Computed values

compound	symmetry	system	lab value	theory	remark	result
CrCoF2Cl2	Cmmm, No. 65	-	-	MACE-MPA-0 (machine-learned potential)	-	G_H 25.60 GPa; isotropic Young's modulus in the Voigt–Reuss–Hill (VRH) scheme 67.13 GPa
PdCoTe2Se2	P2/m, No. 10	-	-	LDA	-	mean atomic volume 21 A^3/atom
Zr2N2O	I4/mmm, No. 139	-	-	GGA-PBEsol	-	calculated electronic band gap 1.5 eV
Ca3CrNiO6	C2/c, No. 15	-	-	r²SCAN	-	largest single-site spin moment (m_max) 2.800 Bohr magnetons
Pb3HfSn2O9	Cmmm, No. 65	-	-	GGA-PBE	-	mass per unit volume 9.240 g/cc; nearest-neighbor distance averaged over all atoms 2.202 Å; lattice parameter a 5.837 Å; length of lattice vector b 17.54 Å; lattice constant c 4.147 Å; mean Sn-site bond distance (CN = 6) 2.067 Å
ZrSnS2Se2	-	nanosheet	-	GGA-PBE	doubtful	work function 6.3 eV
hexagonal ReB2	P63/mmc	at 1.5 GPa	ReB2 (P63/mmc) at ambient pressure: density = 12.7 g/cm³; ReB2 (hexagonal ReB2 type, P63/mmc) at ambient pressure: a = 2.901, c = 7.482 Å (powder X-ray diffraction)	r²SCAN	-	lattice parameter a 2.902 Å; lattice constant c 7.464 Å; mass per unit volume 12.68 g/cc; nearest-neighbor distance averaged over all atoms 1.956 Å; minimum first-shell distance around B 1.822 Å; maximum first-shell bond length around boron 1.822 Å
InAuS3	C2/c, No. 15	-2.4% biaxial strain in the (100) plane	-	PET-OMAD-S (machine-learned potential)	-	energy difference ΔE with respect to the unstrained lattice 5.000 meV atom⁻¹; mean in-plane normal stress in the tension-positive convention -1.614 GPa
WIr3O8	R-3, No. 148	-1.2% biaxial strain in the (0001) plane	-	GGA-PBEsol	-	lattice parameter a 6.850 Å; lattice constant c 8.591 Å; mass per unit volume 12.68 g/cc; nearest-neighbor distance averaged over all atoms 1.968 Å; minimum first-shell distance around W 1.960 Å; maximum first-shell bond length around tungsten 1.960 Å
Ba2ZrSnO6	P4/mmm, No. 123	-	-	SevenNet-l3i5 (machine-learned potential)	-	lowest zone-center optical phonon frequency (negative if imaginary) 79.41 cm^-1
CaZn3O4	Amm2, No. 38	-2% biaxial strain in the (010) plane	-	rigid-ion Morse (force field)	-	energy difference ΔE with respect to the unstrained lattice 6.417 meV atom⁻¹; mean in-plane normal stress in the tension-positive convention -3.795 GPa
Mg3ZnO4	Cmmm, No. 65	-	-	revPBE	doubtful: it includes the strain energy of another functional's geometry	heat of formation -2.2 eV per atom
cubic K2SiF6	Fm-3m	+0.8% uniaxial strain along [001]	unstrained K2SiF6 (Fm-3m): optical gap = 9.6 eV (powder, 7.3 K, exciton peak in synchrotron VUV luminescence excitation spectrum)	r²SCAN+D3(BJ)	-	calculated E_g (direct) 8.121 eV
AlBN2	P3m1, No. 156	-2.4% biaxial strain in the (0001) plane	-	GGA-PBEsol	-	energy difference ΔE with respect to the unstrained lattice 17.72 meV atom⁻¹; mean in-plane normal stress in the tension-positive convention -14.86 GPa
Mg5ZnO6	Cmmm, No. 65	at 7.5 GPa	-	HSE06@PBE	-	calculated electronic band gap 5.0 eV
Li2TaNbO6	R-3, No. 148	-	-	LDA	-	electron effective mass 0.60 mₑ